DFT results

Within r2SCAN+U, AgVF6 (R-3) is found to have a cell volume per atom of 14 Å^3/atom. Within r2SCAN+rVV10, RbBeAs (P63/mmc) is found to have a cell volume per atom of 24 Å^3/atom. Within r²SCAN, lithium metatitanate (C2/m) is found to have a cell volume per atom of 9 Å^3/atom. When Li2TiO3 (C2/c) is measured, the volume is 8.86 Å³/atom (diffraction). ordered Rb0.5Li0.5AlSe2 (P21/m) was studied in HSEsol, where its cell volume per atom equals 26 Å^3/atom.